Computed values

hexagonal Mo$_{3}$TlS$_{3}$ (space group P6$_{3}$/m)
functional: r²SCAN
volume: 21.3 Å³/atom

AgZnF3 (space group P4/mmm)
functional: r2SCAN+U
volume: 12.3 Å³/atom
measured: AgZnF3 (Pm-3m): volume 11.77 Å³/atom (diffraction)

cubic OsMn$_{3}$N (space group Pm-3m)
functional: r²SCAN
volume: 11.9 Å³/atom

monoclinic Ta$_{2}$Hf$_{3}$Mn$_{2}$O$_{13}$ (space group Cm)
functional: GGA-PBE
volume: 13.9 Å³/atom

tetragonal Ga$_{2}$Au$_{2}$Ca (space group I4/mmm)
functional: r²SCAN
volume: 20.4 Å³/atom

tetragonal Fe$_{2}$YGe$_{2}$ (space group I4/mmm)
functional: GGA-PBEsol
volume: 15.6 Å³/atom

tetragonal TlHg$_{3}$Sr$_{4}$ (space group P4/mmm)
functional: r²SCAN
volume: 31.8 Å³/atom

paraelectric CsH$_{2}$PO$_{4}$
functional: r2SCAN+rVV10
volume: 13.9 Å³/atom
measured: volume 14.67 Å³/atom (diffraction)

CdSO4 (space group P6222, #180)
functional: r²SCAN
volume: 14.1 Å³/atom
measured: CdSO4 (Pmn21): volume 12.12 Å³/atom (diffraction)

orthorhombic Co$_{2}$Y$_{6}$B (space group Immm)
functional: GGA-PBEsol
volume: 22.0 Å³/atom

monoclinic Mn$_{2}$CuO$_{4}$ (space group C2/m)
functional: r²SCAN
volume: 10.2 Å³/atom
measured: Mn2CuO4 (Fd-3m): volume 10.25 Å³/atom (diffraction)

cubic MnWSb (space group F-43m)
functional: r²SCAN
volume: 16.9 Å³/atom

cubic Ir$_{7}$Lu$_{4}$Ge$_{6}$ (space group Im-3m)
functional: GGA-PBE
volume: 17.0 Å³/atom

tetragonal Au$_{2}$W$_{15}$Sc$_{3}$ (space group P4/mmm)
functional: GGA-PBE
volume: 17.0 Å³/atom

Y3Al5C6 (space group P3m1)
functional: r2SCAN+D3
volume: 13.1 Å³/atom

Cs2Te (space group P42/mnm), no spin
functional: GGA-PBE
volume: 74.0 Å³/atom

orthorhombic MnI$_{2}$ (space group Pna2$_{1}$)
functional: r2SCAN+U+rVV10
volume: 39.1 Å³/atom

orthorhombic Ir$_{5}$Th$_{2}$B$_{4}$ (space group Fmmm)
functional: r²SCAN
volume: 14.3 Å³/atom

Sb2Te2S (space group Pm)
functional: r2SCAN+rVV10
volume: 31.4 Å³/atom

orthorhombic NiBaSiO$_{4}$ (space group Pna2$_{1}$)
functional: r2SCAN+U
volume: 14.4 Å³/atom

trigonal AcNaFr$_{2}$Cl$_{6}$ (space group P-3m1)
functional: HSE
volume: 38.1 Å³/atom

CsLiWO4 (space group I-4)
functional: r2SCAN0
volume: 20.4 Å³/atom

tetragonal ordered Cs$_{0.8}$Rb$_{0.2}$Br (space group P4/mmm)
functional: HSEsol
volume: 37.5 Å³/atom

WAgF8 (space group P21/m)
functional: r2SCAN+U
volume: 14.9 Å³/atom